Simulation summary

formula  space group  case  functional  calculated band-gap energy [eV]  experimental value
strontium indium oxide  Pnma  -1% isotropic strain within the (010) plane  HSE06  3.54  SrIn2O4 (Pnma): optical gap 3.8 eV (from a Tauc plot, at an unstated temperature, by diffuse reflectance, on a powder)